{"formula": "rhombohedral Sc2Se2Te", "sg": "R-3m", "case": "atomically thin sheet, 3-layer stack", "xc": "r2SCAN", "ionization potential [eV]": 6.03}
{"formula": "w-BN", "sg": "P63mc", "case": "(10-10) surface, 8.8 Å film", "xc": "PBEsol", "ionization potential [eV]": 6.39}
{"formula": "hexagonal ordered Mg0.5Zn0.5Se (10-10) surface", "sg": "P63mc", "case": "10.6 Å thick film", "xc": "vdW-DF-cx", "ionization potential [eV]": 6.19}
{"formula": "wurtzite SiC (10-10) surface", "case": "13.3 Å film with H-terminated surfaces", "xc": "PBE", "ionization potential [eV]": 4.96}
{"formula": "Zn5SeTe4", "sg": "R3m", "case": "(11-20) surface, 8.5 Å film", "xc": "r2SCAN", "ionization potential [eV]": 5.54}
{"formula": "Sn3GeS4Se4", "sg": "P3m1", "case": "sheet, 2 layers", "xc": "LDA", "remark": "doubtful", "ionization potential [eV]": 6.43}
{"formula": "hexagonal YSeH (11-20) surface", "sg": "P-6m2", "case": "9.5 Å thick film", "xc": "LAK", "ionization potential [eV]": 5.09}
{"formula": "MgZnO2", "sg": "P3m1", "case": "(11-20) surface, 4.9 Å film", "xc": "revPBE", "ionization potential [eV]": 5.58}
{"formula": "orthorhombic GeSe", "case": "atomically thin sheet, 2-layer stack", "xc": "RPBE", "ionization potential [eV]": 4.39, "observed": "GeSe (orthorhombic layered, Pnma): ionisation energy 5.48 eV (XPS)"}
{"formula": "rhombohedral ordered In0.5Ga0.5Se", "sg": "R3m", "case": "atomically thin sheet, 3-layer stack", "xc": "PBE+D3(BJ)", "remark": "doubtful", "ionization potential [eV]": 5.66}
{"formula": "CuPt-ordered In0.5Ga0.5Sb (11-20) surface", "case": "8.9 Å thick film", "xc": "LDA", "ionization potential [eV]": 4.76}
{"formula": "Al3GaTe4", "case": "sheet", "xc": "PBEsol", "ionization potential [eV]": 4.89}